We ran PBE on Cu₅Na₃O₄ (Cm, monoclinic) (-1.6% biaxial strain in the (001) plane) and found that its volume per atom is 14.2 Å³ per atom.
When HgMgSeTe (R3m) is calculated with PBE, the volume per atom is 31.9 Å³ per atom.
We ran PBEsol on Pb3Si5 (Amm2) and found that its volume per atom is 26.5 Å³ per atom.
When wurtzite Si₀.₅Ge₀.₅ is calculated with revTPSS, the volume per atom is 20.9 Å³ per atom.
When ordered SrGa₁.₅Al₂.₅ (P2, monoclinic) is calculated with PBEsol, the volume per atom is 21.4 Å³ per atom.
We ran PET-MAD-S 1.6 (machine-learned potential) on rock-salt ZrC (Fm3̄m, cubic) (+4.5% uniaxial strain along [001]) and found that its volume per atom is 13.6 Å³ per atom. In the lab, unstrained ZrC (Fm-3m) shows a volume of 12.98 Å³/atom (298 K, diffraction).
When In₆HgAg (P6̄m2, hexagonal) (-1.5% biaxial strain in the (0001) plane) is calculated with PET-MAD-S 1.6 (machine-learned potential) (remark: doubtful: it relaxed to a cell whose proportions differ from the given one's by over 8%), the volume per atom is 24.2 Å³ per atom.
We ran CHGNet 0.3.0 (machine-learned potential) on RhTbSi₃ (I4mm, tetragonal) (-0.75% biaxial strain in the (001) plane) and found that its volume per atom is 17.0 Å³ per atom.
When NaCl (at 2 GPa) is calculated with PBE, the volume per atom is 21.3 Å³ per atom. Experimentally, NaCl (Fm-3m) at ambient pressure has a volume of 22.43 Å³/atom (298 K, diffraction).
When CoB (Pnma, orthorhombic) is calculated with LDA, the volume per atom is 7.3 Å³ per atom. When it is measured, the volume is 7.86 Å³/atom (diffraction).
When ordered Sn₀.₂Si₀.₈C (P3m1, trigonal) (+1.5% uniaxial strain along [11-20]) is calculated with GFN1-xTB (tight binding), the volume per atom is 11.8 Å³ per atom.
When NbTa₂Se₂Te₄ (Cm, monoclinic) (-1.5% uniaxial strain along [001]) is calculated with optB88-vdW, the volume per atom is 26.2 Å³ per atom.
We ran PBEsol on NaH₂N (I4̄, tetragonal) (at 2 GPa) and found that its volume per atom is 10.9 Å³ per atom. When NaH2N (Fddd) at ambient pressure is measured, the volume is 11.79 Å³/atom (diffraction).
When Pb4S2SeTe (Pm) (+2.25% biaxial strain in the (100) plane) is calculated with r2SCAN+rVV10, the volume per atom is 29.9 Å³ per atom.
We ran MACE-MPA-0 (machine-learned potential) on Al₆Re (Cmcm, orthorhombic) and found that its volume per atom is 16.1 Å³ per atom.
We ran PBE+D3(BJ) on InAgCl₄ (C2/m, monoclinic) and found that its volume per atom is 25.1 Å³ per atom.
We ran PBE on Mo (Im-3m) and found that its volume per atom is 15.8 Å³ per atom. When Mo (Im-3m) is measured, the volume is 15.58 Å³/atom (diffraction).
We ran r²SCAN on VTi₃C₂N₂ (R3m, rhombohedral) (-4.5% biaxial strain in the (0001) plane) and found that its volume per atom is 9.0 Å³ per atom.
We ran rev-vdW-DF2 on ordered Sn₀.₂₅Ge₀.₇₅Se (Pm, monoclinic) (-1.2% uniaxial strain along [010]) and found that its volume per atom is 24.5 Å³ per atom.
We ran PBE on Hf2Si3Ge5 (R3m) and found that its volume per atom is 24.3 Å³ per atom.
We ran GFN1-xTB (tight binding) on NbSi₅C₆ (P3m1, trigonal) and found that its volume per atom is 11.7 Å³ per atom.
We ran MACE-MPA-0 (machine-learned potential) on ordered CoGe₀.₂₅Si₀.₇₅ (R3, rhombohedral) (+1% biaxial strain in the (0001) plane) and found that its volume per atom is 11.3 Å³ per atom.
We ran PET-MAD-S 1.6 (machine-learned potential) on In₃Sc₄N₇ (R3m, rhombohedral) and found that its volume per atom is 11.8 Å³ per atom.
We ran PBE on Al₂Co₉Y (I4₁/amd, tetragonal) and found that its volume per atom is 12.7 Å³ per atom.
We ran r²SCAN on TaVO5 (Pm) (at 4.5 GPa) and found that its volume per atom is 11.8 Å³ per atom. Measurements on TaVO5 (Pnma) at ambient pressure find a volume of 16.19 Å³/atom (diffraction).
We ran PBEsol on 4H-Au (P63/mmc) (remark: doubtful) and found that its volume per atom is 17.3 Å³ per atom. Measurements on Au (Fm-3m) find a volume of 16.96 Å³/atom (diffraction).
We ran PET-MAD-S 1.6 (machine-learned potential) on ferroelectric orthorhombic ZrO₂ (+1% biaxial strain in the (001) plane) and found that its volume per atom is 11.5 Å³ per atom. Experimentally, unstrained ZrO2 (Pca21) has a volume of 11.28 Å³/atom (diffraction).
We ran PET-MAD-S 1.6 (machine-learned potential) on LiAsF₆ (R3̄, rhombohedral) and found that its volume per atom is 11.5 Å³ per atom.
We ran PBE on GeSiN₂O (Cm, monoclinic) (+2% uniaxial strain along [010]) and found that its volume per atom is 13.2 Å³ per atom.
When Nb₃CN₂ (P6̄m2, hexagonal) (-1.5% biaxial strain in the (0001) plane) is calculated with PBE, the volume per atom is 10.8 Å³ per atom.
We ran PET-OMAD-S (machine-learned potential) on InAlN2 (P3m1) and found that its volume per atom is 12.9 Å³ per atom.
When NiSm₂C₄ (Ibam, orthorhombic) is calculated with PBE, the volume per atom is 13.9 Å³ per atom.